DFT results

When LiMn3Fe3P4 in #187 is calculated with DFT (PBE), the formation energy per atom is -0.59 eV per atom.
In experiments on Cs2AgAuCl6 (I4/mmm), the volume is 29.98 Å³/atom (diffraction). When double perovskite Cs2AgAuCl6 in #139 is calculated with DFT (PBE), the volume per atom is 32.1 A^3/atom.
We ran r²SCAN+rVV10 on Ni2Te3 in R-3m and found that its volume per atom is 21.4 A^3/atom.
When BaAlBO4 in #146 is calculated with DFT (PBEsol), the volume per atom is 13.3 A^3/atom.